Computed values

compound; symmetry; system; functional; remark; result; lab value
LiB12C2; Pm; -; DFT (r2SCAN); -; "density ρ 2.30 g/cc; formation energy with respect to competing phases 95 meV/atom; energy of cohesion 6.18 eV atom⁻¹; density of states at the Fermi level 0.24 per eV per atom"; -
Ba2SbTe; P2_1/c, no. 14; no spin; DFT (r2SCAN); -; formation energy per atom -1.6 eV atom⁻¹; -
LuY3H4; Fm-3m, no. 225; -; DFT (r2SCAN); -; formation energy per atom -0.6 eV atom⁻¹; -
K4OCl2; I4/mmm; -; hybrid DFT (HSE06); -; computed lowest direct bandgap 2.19 eV; -
CsBeF3; Pnma, no. 62; -; DFT (r2SCAN); -; formation energy per atom -3.4 eV atom⁻¹; -
RbMgI2Br; P4/mbm, no. 127; -; DFT (r2SCAN); -; "density ρ 4.04 g/cc; formation energy with respect to competing phases 61 meV/atom; energy of cohesion 2.78 eV atom⁻¹"; -
LiTaWO6; R3; -; DFT (r2SCAN); -; "density ρ 7.46 g/cc; energy of cohesion 6.49 eV atom⁻¹"; -
Cs3(N3)Te; Cm, no. 8; -; DFT (r2SCAN); the crystal is unstable; −ΔE_rxn for O2 uptake 5.37 eV per molecule; -
Na3MgNi4O8; P2/m; -; DFT (r2SCAN); the magnetic order is undecided; total magnetic moment per atom 0.2 Bohr magnetons per atom; -
monoclinic ErNbO4; -; -; hybrid DFT (HSE06); 4f levels left out; computed lowest direct bandgap 5.45 eV; -
LiBaI3; Imma, no. 74; -; r²SCAN+rVV10; -; formation energy per atom -1.7 eV atom⁻¹; -
Hf7Ge3O20; C2; -; DFT (r2SCAN); -; volume 11 Å³/atom; -
Tl6InAs3; P21/m; -; r²SCAN+rVV10; -; "density ρ 9.04 g/cc; energy of cohesion 2.61 eV atom⁻¹; density of states at the Fermi level 0.03 per eV per atom"; -
Y3Co2N3; I4/mmm, no. 139; -; DFT (r2SCAN); the magnetic order is undecided; total magnetic moment per atom 0.0 Bohr magnetons per atom; -
Ba2Nb3O9; P4/mmm, no. 123; -; DFT (r2SCAN); -; "density ρ 5.86 g/cc; formation energy with respect to competing phases 28 meV/atom; energy of cohesion 6.59 eV atom⁻¹; density of states at the Fermi level 0.25 per eV per atom"; -
ordered Ba0.5Ca0.5Zn; Pmc2_1, no. 26; -; DFT (r2SCAN); -; formation energy per atom -0.2 eV atom⁻¹; -
Hf2Ni2Be15; R-3m, no. 166; -; DFT (r2SCAN); -; volume 9 Å³/atom; -
CsZnAlP2; I-4m2, no. 119; -; DFT (r2SCAN); -; total magnetic moment per atom 0.0 Bohr magnetons per atom; -
K2PbO3; Cmc21; -; DFT (r2SCAN); -; "density ρ 4.97 g/cc; formation energy with respect to competing phases 29 meV/atom; energy of cohesion 3.55 eV atom⁻¹"; -
CsCuCl3; R-3, no. 148; -; r²SCAN+rVV10; -; total magnetic moment per atom 0.0 Bohr magnetons per atom; -
TaFeAs; Pnma, no. 62; -; DFT (r2SCAN); -; incompressibility 182 GPa; -
Ag2NiFeO4; C2/m; -; r²SCAN+U; -; "density ρ 6.83 g/cc; formation energy with respect to competing phases 5 meV/atom; density of states at the Fermi level 0.05 per eV per atom"; -
Ca2O3(BrO3)3; P1; -; DFT (r2SCAN); -; highest magnetic moment on any atom 0.31 Bohr magnetons; -
hexagonal CsAlF4; P-62m, no. 189; -; DFT-PBE; -; volume 17 Å³/atom; volume = 16.12 Å³/atom (diffraction)